formula	symmetry	case	experimental value	method	remark	result
HfZr5Au2Ag	Fmm2	-	-	r2SCAN	-	average DOS within approximately ±0.2 eV of the Fermi level 0.475 states/eV per atom
Zn2TiSnO6	R3, rhombohedral	-	-	HSE06	-	calculated direct band gap 4.404 eV
In3NAs2	P3m1, trigonal	-	-	LDA	-	average DOS within approximately ±0.2 eV of the Fermi level 0.129 states/eV per atom
Ba2ScNbS6	Fm-3m, cubic	-	-	PBE	-	formation enthalpy -1.81 eV/atom
NaLiNb2O6	R3, rhombohedral	under an applied pressure of 6 GPa	-	PBE0@PBE	-	calculated direct band gap 5.899 eV
Ga2AlBAs4	P3m1, trigonal	-	-	PBE	-	atomic volume 21.2 Å^3/atom
RbCdScN2	P-4m2, tetragonal	-	-	PBE	-	lowest Γ-point phonon frequency excluding acoustic modes (imaginary reported as negative) 40.59 1/cm; average electronic part of the relative permittivity 5.756; direction-averaged n(0) 2.399
InGa3N4	Cm, monoclinic	+1% equibiaxial strain in (100)	-	GFN1-xTB (tight binding)	-	E_strain 1.606 meV/atom; ⟨σ∥⟩ (tension positive) 1.808 GPa
Hf2Nb2CrN5	I4/mmm, tetragonal	+2.4% equibiaxial strain in (001)	-	LDA	-	calculated VBM–CBM gap 0.00 eV
PdNiGeSi	Pm, monoclinic	-	-	PBEsol	-	formation enthalpy -0.51 eV/atom
VTi3Si3Ge	Pm, monoclinic	-	-	PET-OMAD-S (machine-learned potential)	-	bulk elastic modulus 131 GPa
cuprite Cu2O	-	-	band gap = 2.17 eV (cuprite, single crystal, 1.2 K, optical absorption)	HSE06	-	calculated VBM–CBM gap 2.05 eV
Ti2Si3C5	P3m1, trigonal	+1% uniaxial deformation along [0001], cell otherwise fixed	-	PBEsol	doubtful	hole eff. mass (directional harmonic avg.) 0.839 m_0
VMnZn6	P4/mmm, tetragonal	-	-	AM05	doubtful	average DOS within approximately ±0.2 eV of the Fermi level 0.415 states/eV per atom; spin polarisation in the vicinity of the Fermi level -6.54 %; maximum local spin moment 2.507 μB
Li2SiWO6	P4/m, tetragonal	-	-	AM05	doubtful	electron band mass 0.81 m_0
ZrTi2Hf2N5	R3m, rhombohedral	-	-	r2SCAN	-	formation enthalpy -1.95 eV/atom
Ag4FCl3	P4/mmm	+0.5% biaxial strain in the (110) plane	-	PBEsol	-	hole eff. mass (directional harmonic avg.) 0.662 m_0; E_strain 0.140 meV/atom; ⟨σ∥⟩ (tension positive) 0.336 GPa
YbCrMnBi2	P3m1	+1% biaxial strain in the (0001) plane	-	PBE	-	cell parameter a 4.477 Å; c-axis lattice parameter 7.773 Å; density ρ 8.588 g cm⁻³; average nearest-neighbor distance ⟨dNN⟩ 2.867 Å; shortest Bi nearest-neighbour distance 2.782 Å; distance from Bi to its farthest first-shell neighbor 2.836 Å
AgSn2Sb2	P-3m1, trigonal	under an applied pressure of 2 GPa	-	r2SCAN	-	average DOS within approximately ±0.2 eV of the Fermi level 0.482 states/eV per atom
HfNb3O8	P-42m, tetragonal	-	-	r2SCAN	-	average DOS within approximately ±0.4 eV of the Fermi level 0.634 states/eV per atom
B2 PdCu	-	-	-	PBEsol	-	Hill-averaged Poisson ratio 0.368
wurtzite GaP	-	-	GaP (F-43m): volume = 20.24 Å³/atom (diffraction)	PET-OMAD-S+D3(BJ) (machine-learned potential)	-	atomic volume 19.5 Å^3/atom
TiSiC2	P-4m2, tetragonal	-	-	PBE	-	formation enthalpy -0.07 eV/atom
Co3Ag	Imm2, orthorhombic	sheared by +4.5% between the [001] and [010] axes	-	PBEsol	-	average DOS within approximately ±0.2 eV of the Fermi level 0.894 states/eV per atom; spin polarisation in the vicinity of the Fermi level -63.31 %; maximum local spin moment 1.693 μB; E_strain 2.612 meV/atom; τ 1.569 GPa